Q: What does DFT-PBE give for the (001) surface of β-FeB (space group Pnma) (8.0 Å film)?
A: The calculated energy band gap is 0.00 eV.
Experiment gives bulk FeB (Pnma) a band gap of 0 eV (a metal, no gap).

Task: estimate the PBE0@PBE result for the wurtzite AlN (10-10) surface (space group P63mc, no. 186) (8.1 Å film).
Answer: calculated energy band gap 4.55 eV
Measurements on bulk AlN (wurtzite, P63mc) find a band gap of 5.9 eV (300 K).

Q: What does PBE+D3(BJ) give for a 2D sheet of Tl2O (space group R-3m, no. 166) (4 layers)?
A: The calculated energy band gap is 0.80 eV.

Task: estimate the DFT-r2SCAN result for the IrPtGe2 (100) surface (space group Pmn21, no. 31) (7.4 Å film).
Answer: calculated energy band gap 0.00 eV

Q: What does DFT-HSE06 give for Ag2CdHgAs2S6 (space group P1, no. 1)?
A: The calculated energy band gap is 2.26 eV.

Q: What does MS2 give for In4Al2N4AsP (space group Cm, no. 8)?
A: The calculated energy band gap is 0.00 eV.

Q: What does PW91 give for the (001) surface of IrCoSi2 (space group P21) (4.6 Å film)?
A: The calculated energy band gap is 0.00 eV.

Task: estimate the DFT-r2SCAN result for Ca2Pt3O8 (space group R-3m, no. 166).
Answer: calculated energy band gap 1.42 eV

Task: estimate the PBEsol+D3 result for the (0001) surface of akimotoite (MgSiO3) (space group R-3) (4.6 Å film).
Answer: calculated energy band gap 3.34 eV
Experiment gives bulk MgSiO3 (enstatite, Pbca) a band gap of 8.8 eV (300 K, normal-incidence specular reflectance).

Task: estimate the HSEsol result for a 2D sheet of BiSbSeTe2 (space group P21/m, no. 11) (2 layers).
Answer: calculated energy band gap 0.82 eV

Task: estimate the DFT-PBEsol result for the (100) surface of BaCdPF (space group P4/nmm) (13.1 Å film).
Answer: calculated energy band gap 1.11 eV

Q: What does r2SCAN+rVV10 give for Bi3SbS2Te3Se (space group Cm)?
A: The calculated energy band gap is 0.43 eV.

Task: estimate the HSE06@PBE result for CdTeMoO6 (space group P-421m).
Answer: calculated energy band gap 4.55 eV
In the lab, it shows a band gap of 3.59 eV (tetragonal).

Q: What does PBE0@PBE give for a 2D sheet of SnSe2?
A: The calculated energy band gap is 2.09 eV.

Task: estimate the DFT-PBEsol result for Mg6ZnCdO8 (space group Cm, no. 8).
Answer: calculated energy band gap 2.07 eV

Task: estimate the LDA (VWN) result for 4H-SnS2 (space group P63mc, no. 186).
Answer: calculated energy band gap 0.87 eV
Experiment gives it a band gap of 2.22 eV (4-layer polytype, optical absorption).

Q: What does HSE06+D3(BJ) give for Bi3SbS2TeSe3 (space group Cm, no. 8)?
A: The calculated energy band gap is 0.72 eV.

Task: estimate the PW91 result for the (001) surface of anatase HfO2 (space group I41/amd) (13.2 Å film).
Answer: calculated energy band gap 3.46 eV
In experiments on bulk HfO2 (phase not stated), the band gap is 5.8 eV.

Task: estimate the HSE06@PBE result for β-InSe.
Answer: calculated energy band gap 0.98 eV
In the lab, InSe (P63/mmc) shows a band gap of 1.27 eV (300 K, optical absorption).

Task: estimate the HSE06@PBE result for the rock-salt PbS (001) surface (space group Fm-3m, no. 225) (17.5 Å film).
Answer: calculated energy band gap 1.23 eV
In the lab, bulk PbS (Fm-3m) shows a band gap of 0.42 eV (300 K).

Q: What does DFT-PBEsol give for ScInSiGeO7 (space group P1, no. 1)?
A: The calculated energy band gap is 2.98 eV.

Q: What does DFT (LDA) give for the In2Ga2AlP5 (010) surface (space group Imm2, no. 44) (4.0 Å film)?
A: The calculated energy band gap is 1.54 eV.

Q: What does DFT-PBEsol give for the ordered Ta0.5Nb0.5C (010) surface (space group R-3m, no. 166) (7.9 Å film)?
A: The calculated energy band gap is 0.00 eV.

Task: estimate the DFT-HSE06 result for a 2D sheet of 3R-MoSe2 (space group R3m, no. 160) (3 layers).
Answer: calculated energy band gap 1.43 eV
When MoSe2 (R3m) is measured, the optical gap is 1.54 eV (nanostructure, 1 layer, photoluminescence).